HSE06 run on AuIn in P63/mmc finished: mean atomic volume = 22.6 Å³/atom
MACE-MPA-0 (machine-learned potential) run on Ta6RhSb in #115, 2/2 superlattice finished: heat of formation = -0.18 eV/atom
rev-vdW-DF2 run on BaCa2Zn2Cd2 in #166 finished: near-Fermi-level density of states (DOS, window half-width ≈ 0.4 eV) = 0.766 states/eV per atom
vdW-DF-cx run on ScSbIn2O6 in R3, 2 + 2 superlattice finished: computed energy band gap = 1.43 eV
HSE06 run on B2 PtAl in #221 finished: computed energy band gap = 0.00 eV; vs measured: PtAl (cubic chiral B20 (FeSi type), P213): band gap 0 eV (metallic, no gap)
HISS run on La2Au2AlInGa4 in #25, 2/2 superlattice finished: computed energy band gap = 0.00 eV
LDA run on ordered Sn3Te0.5Se0.5 in #47, 1/1 superlattice (remark: doubtful) finished: near-Fermi-level density of states (DOS, window half-width ≈ 0.4 eV) = 0.457 states/eV per atom
OFR2 run on LaNiCuSi2 in #129 finished: near-Fermi-level density of states (DOS, window half-width ≈ 0.4 eV) = 0.411 states/eV per atom